{"compound": "CrTaF6", "space_group": "Fm-3m, No. 225", "method": "r2SCAN+rVV10", "average DOS within approximately ±0.2 eV of the Fermi level [states/eV per atom]": 1.252, "spin polarisation of the electronic states near the Fermi level [%]": -22.91, "largest local spin magnetic moment μ_spin [Bohr magnetons]": 3.783}
{"compound": "KNa4CuO2Se", "space_group": "P4/mmm, No. 123", "system": "-1.5% [001] uniaxial strain", "method": "LDA", "strain-induced change in total energy [meV per atom]": 1.482, "σ (uniaxial, tension positive) [GPa]": -1.667}
{"compound": "Rh2In3", "space_group": "P-3m1, No. 164", "method": "PET-OMat-S (machine-learned potential)", "remark": "without LO-TO splitting", "highest-frequency Γ mode without LO–TO splitting [cm⁻¹]": 186}
{"compound": "Al2BP2As", "space_group": "I-4m2, No. 119", "system": "(001) biaxial strain, ε_∥ = -2.4%, ε_⊥ = 0", "method": "r2SCAN", "average nearest-neighbor distance [Å]": 2.200, "minimum first-shell distance around Al [Å]": 2.307, "distance from aluminum to the furthest atom in its first coordination sphere [Å]": 2.350}
{"compound": "PbCd3S4", "space_group": "Cm, No. 8", "system": "+3% (100) biaxial strain", "method": "PBEsol", "strain-induced change in total energy [meV per atom]": 9.626, "average in-plane stress (tensile positive) [GPa]": 1.877}
{"compound": "Rb4H2O2BrCl", "space_group": "Pm, No. 6", "method": "r2SCAN", "average distance d_avg from Br to the 11 nearest atoms [Å]": 3.491, "average distance d_avg from Cl to the 11 nearest atoms [Å]": 3.458}
{"compound": "CoGaAl2", "space_group": "Cmcm", "method": "HSE06", "calculated E_g [eV]": 0.00}
{"compound": "TiNbC2", "space_group": "Pmm2, No. 25", "method": "MACE-MPA-0 (machine-learned potential)", "heat of formation [eV per atom]": -0.24}
{"compound": "In4N3P", "space_group": "P3m1, No. 156", "method": "BEEF-vdW", "average DOS within approximately ±0.2 eV of the Fermi level [states/eV per atom]": 0.096}
{"compound": "AgCuSb", "space_group": "F-43m, No. 216", "system": "-1.5% (001) biaxial strain", "method": "BEEF-vdW", "remark": "without LO-TO splitting", "highest-frequency Γ mode without LO–TO splitting [cm⁻¹]": 168}
{"compound": "ScAgCuIn", "space_group": "F-43m", "system": "+2% biaxial strain in the (001) plane", "method": "HISS", "volume [Å^3/atom]": 18.1}
{"compound": "LaInAl2N4", "space_group": "I-4, No. 82", "method": "LDA", "heat of formation [eV per atom]": -1.13}
{"compound": "TlHF2", "space_group": "R-3m, No. 166", "system": "-0.5% [0001] uniaxial strain", "method": "PET-MAD-S 1.6 (machine-learned potential)", "volume [Å^3/atom]": 19.3}
{"compound": "W2Ru2CN", "space_group": "Pm, No. 6", "method": "HSE06", "volume [Å^3/atom]": 11.4}
{"compound": "Ba2OTe", "space_group": "P4/nmm, No. 129", "experimental value": "a = 5.034, c = 9.944 Å (single crystal, 200 K, single-crystal X-ray diffraction)", "method": "r2SCAN", "lattice parameter a [Å]": 5.070, "length of lattice vector c [Å]": 10.06, "mean radius of the first coordination shell around the barium site [Å]": 2.639}
{"compound": "SrPtP", "space_group": "P-6m2", "method": "r2SCAN", "average DOS within approximately ±0.2 eV of the Fermi level [states/eV per atom]": 0.418, "⟨v_F⟩ [10⁵ m/s]": 6.521, "ħω_p (directional average) [eV]": 5.097, "Drude plasma frequency for light polarized in the basal plane [eV]": 6.145, "ħω_p,c [eV]": 1.553, "(ρλ)_avg over directions [10⁻¹⁶ Ω m²]": 15.48}